Computed values

crystal, space group, case, lab value, functional, remark, result
RhSn, P63/mmc, -, RhSn (P213): volume = 16.92 Å³/atom (diffraction), DFT (PBEsol), -, volume 18.8 Å³ per atom
Rb3P, "P63/mmc, no. 194", -, -, BLYP, -, elastic constant C33 29.38 GPa; elastic constant C44 4.21 GPa; Poisson's ratio (Hill average) 0.363; longitudinal speed of sound in a polycrystal 2.499 km/s; transverse speed of sound in a polycrystal 1.160 km/s; elastic Debye temperature 109.9 K
Cu2SnO3, Imm2, -, -, PET-MAD-S 1.6 (machine-learned potential), -, volume 12.8 Å³ per atom
HfZrS4, P2/m, -1.6% biaxial strain in the (001) plane, -, r2SCAN+D3(BJ), -, longest distance from S to its first shell of neighbours 2.566 Å; strain normal to the (001) plane 0.423 %
ReNCl4, "I4, no. 79", -, -, rVV10, -, lowest optical phonon at the zone centre (negative if imaginary) 94.48 cm⁻¹
NiCu2In, "P4/mmm, no. 123", in the unit cell of NiCu2Al, -, TM, -, net magnetic moment 0.00 μB per atom
GaAlN2, P2/m, -, -, DFT (PBEsol), -, formation energy -0.74 eV per atom
ZnSb2, "I4122, no. 98", -, -, r2SCAN meta-GGA, -, volume 27.9 Å³ per atom
MgZn3STe3, "Pmm2, no. 25", -, -, r2SCAN meta-GGA, doubtful, hole mass (harmonic mean over directions) 0.552 m_e
TlAsS2, "R3m, no. 160", -, "TlAsS2 (lorandite, P21/c): band gap = 1.8 eV", DFT-LDA, -, calculated band gap 0.34 eV
hafnon (HfSiO4), -, -2% (110) biaxial strain, -, HSE06 hybrid DFT, -, lowest optical phonon at the zone centre (negative if imaginary) 136.9 cm⁻¹
Ga2AlBP4, P3m1, +3% biaxial strain in the (10-10) plane, -, r2SCAN+rVV10+SOC, -, volume 18.9 Å³ per atom
AuLiIn2O4, P-6m2, at 4 GPa, -, DFT (PBEsol), -, volume 13.6 Å³ per atom
TaIrPtZn, I-4m2, -, -, r2SCAN meta-GGA, -, lowest optical phonon at the zone centre (negative if imaginary) 119.0 cm⁻¹
MgBe2Zn2Te5, R3m, -, -, DFT (PBEsol), -, elastic Debye temperature 237.2 K
Mg2CdZnTe4, R3m, -, -, DFT (PBEsol), -, mean electron effective mass 0.11 electron masses
YAlV2O8, "I-4, no. 82", -, -, DFT (PBEsol), -, hole mass (harmonic mean over directions) 1.641 m_e
MgHfN2, "I41/amd, no. 141", -, -, HSE06 hybrid DFT, -, calculated smallest direct gap 1.779 eV
ScPdCoIn, "F-43m, no. 216", -, -, DFT (PBEsol), -, lowest optical phonon at the zone centre (negative if imaginary) 140.3 cm⁻¹
Cd2ScGe, "P4/mmm, no. 123", -, -, MS0, -, density of states within about 0.2 eV of the Fermi level 0.362 states/eV per atom
Cu2HgGeTeSSe2, "P1, no. 1", -, -, HISS, doubtful, calculated band gap 1.06 eV
wurtzite CdSe, P63mc, -1% uniaxial strain along [1-100], unstrained CdSe (P63mc): band gap = 1.8 eV (295 K), DFT (PBEsol), -, calculated smallest direct gap 0.509 eV
YScNi4Ga2, "P-6m2, no. 187", -, -, HISS+SOC, -, calculated band gap 0.00 eV
GeSe, R-3m, +1.2% shear strain between [1-100] and [11-20], -, r2SCAN+rVV10, -, energy relative to the unstrained cell 0.480 meV/atom; shear stress 0.539 GPa